Calculated properties

* trigonal Ga4Al2P5Sb (P3m1, no. 156), on the lattice of Ga4Al2As5Sb: r2SCAN+rVV10 (remark: doubtful: the gap is so narrow that the bands may be crossed or inverted) calculated bandgap energy 0.02 eV
* rhombohedral SrPtH2 (R-3m, no. 166), on the lattice of BaPtH2: DSH calculated bandgap energy 2.58 eV
* trigonal InGa5Sb6 (P3m1, no. 156), -2% biaxial strain in the (10-10) plane: hybrid DFT (HSE06) calculated bandgap energy 0.21 eV
* VMo7 (P4/mmm): BLYP calculated bandgap energy 0.00 eV
* trigonal SnB2O3H2 (P31m, no. 157), on the lattice of SnB2O3F2: RS-DDH+SOC calculated bandgap energy 4.26 eV
* rhombohedral BaSeSO6 (R3, no. 146): HSE12s calculated bandgap energy 5.79 eV
* monoclinic titanium orthosilicate (P2/c, no. 13), on the lattice of SnSiO4: hybrid DFT (HSE06) calculated bandgap energy 3.64 eV
* Ti2Mo2Se5Te3 (P3m1), +3% biaxial strain in the (0001) plane: r2SCAN+rVV10 calculated bandgap energy 0.00 eV
* rhombohedral CdZn5Se6 (R3m, no. 160): DFT (LDA) calculated bandgap energy 0.80 eV [lab value: CdZn5Se6 (alloy, F-43m): band gap = 2.43 eV (295 K, free-exciton photoluminescence)]
* trigonal K3LuTa2O8 (P-3m1, no. 164), on the lattice of K3LuV2O8: DFT (r2SCAN) calculated bandgap energy 5.11 eV
* trigonal AlBNP (P3m1, no. 156), +0.75% biaxial strain in the (0001) plane: DFT (LDA) calculated bandgap energy 1.35 eV
* rhombohedral BaSrAsBr (R3m, no. 160): r2SCAN+D3(BJ)-ATM calculated bandgap energy 1.58 eV
* AgGaGeO4 (I-4): DD-RSH-CAM calculated bandgap energy 5.04 eV
* orthorhombic Ga3AlN2As2 (Cmm2, no. 35): hybrid DFT (HSE06) calculated bandgap energy 0.00 eV
* α-boron, +2.25% uniaxial strain along [11-20]: hybrid DFT (HSE06) calculated bandgap energy 2.19 eV [lab value: unstrained B (β-rhombohedral, R-3m): band gap = 1.56 eV]
* orthorhombic CsBrF2 (Pnnm, no. 58), +1.5% biaxial strain in the (010) plane: DFT (PBEsol) calculated bandgap energy 3.42 eV